First-principles data

compound  symmetry  case  method  atomic volume [A^3/atom]  lab value
ZnSO4  Pnma  -  r²SCAN  11.4  volume = 11.55 Å³/atom (diffraction)
Pd2BrCl3  P-1  -  r²SCAN+rVV10  23.9  -
RbAuCl<sub>2</sub>  P4/mmm  -  r²SCAN+rVV10  32.4  -
KMnVO<sub>4</sub>  R-3  -  r²SCAN+U  15.9  KMnVO4 (P21/c): volume = 14.10 Å³/atom (293 K, diffraction)
EuCuAs  P6<sub>3</sub>/mmc  -  r²SCAN  21.0  -
MgHgF3  R-3m  -  r²SCANh  12.4  -
Li<sub>3</sub>VS<sub>4</sub>  I-42m  -  PBE  20.9  -
ZrH2B2O4  P-4m2  -  r²SCAN+D4  15.7  -
ZnBe(CO<sub>3</sub>)<sub>2</sub>  I-42d  -  HSE06  10.7  -
Ta2Fe  I4/mcm  no spin  r²SCAN  15.5  -
Al<sub>4</sub>SiC<sub>4</sub>  P6<sub>3</sub>mc  -  PBE  11.4  volume = 11.20 Å³/atom (298 K, diffraction)
Cs<sub>2</sub>MgGeF<sub>6</sub>  Fm-3m  -  r²SCAN+rVV10  16.1  -
Na3LuSb2  Ibam  -  r²SCAN  32.5  -
Ti<sub>2</sub>SbTe<sub>2</sub>  P-3m1  -  r²SCAN+rVV10  25.6  -
NaFeGe<sub>2</sub>O<sub>6</sub> pyroxene  -  -  r²SCAN+U  11.8  -
B1 InSb  -  -  r²SCAN  28.2  InSb (F-43m): volume = 33.98 Å³/atom (diffraction)
Ba2Co4O7  Imm2  -  r²SCAN+U  15.5  -
Ge<sub>2</sub>O<sub>3</sub>(OH)Cl  P1  -  r²SCAN+D4  17.2  -
Na2SiBr6  Fm-3m  -  optB86b-vdW  28.0  -
La2ScGe2  P4/mbm  -  r²SCAN  26.3  -
VWC<sub>2</sub>  P6<sub>3</sub>/mmc  -  r²SCAN  9.6  -
Br<sub>2</sub>·H<sub>2</sub>O  Cmcm  -  r²SCAN+rVV10  17.7  -
Na4OsO5  I4/m  -  r²SCAN  11.9  -
Pd<sub>2</sub>AgCd  I4/mmm  -  r²SCAN  16.5  -
Na3Fe4O7  P1  -  r²SCAN+U  13.3  -
RuIr3  Pm-3m  -  PBE  14.3  -
CuFeO2  Cc  -  r²SCANh  11.6  CuFeO2 (R-3m): volume = 11.41 Å³/atom (diffraction)
WCl<sub>5</sub>  C2/m  -  r²SCAN  27.7  -
Ba<sub>5</sub>Sc<sub>4</sub>O<sub>11</sub>  I4/mmm  -  r²SCAN  16.3  -
B2 WMo  Pm-3m  -  PBE  15.9  -
SrCaZn<sub>2</sub>Pb<sub>2</sub>  P3m1  -  r²SCAN  26.4  -
NO<sub>3</sub>Cl  P2<sub>1</sub>2<sub>1</sub>2<sub>1</sub>  -  r²SCAN+D4  15.8  -